| Crystal | Space group | Case | Theory | V/N [A^3/atom] | measured |
|---|---|---|---|---|---|
| intermetallic In2NiAg | F-43m | - | DFT (r2SCAN) | 17.9 | - |
| CaSrZr2O6 | P4/mmm | - | DFT-PBEsol | 14.0 | - |
| PbHgS2 | R3m | - | rev-vdW-DF2 | 30.6 | - |
| Sn2SeTe | R-3m | - | PET-OMat-S (machine-learned potential) | 30.2 | - |
| strontium lead hafnium oxide (SrPbHf2O6) | P4/mmm | - | vdW-DF-cx | 14.0 | - |
| calcium zinc oxide (CaZn2O3) | C2 | - | DFT-PBE | 13.9 | - |
| 15R-SiC | R3m | +0.5% biaxial strain in the (0001) plane | DFT (r2SCAN) | 10.4 | unstrained SiC (P3m1): volume = 10.35 Å³/atom (diffraction) |
| Ge2NbReSi2 | Cm | +0.5% biaxial strain in the (001) plane | MACE-MPA-0 (machine-learned potential) | 14.6 | - |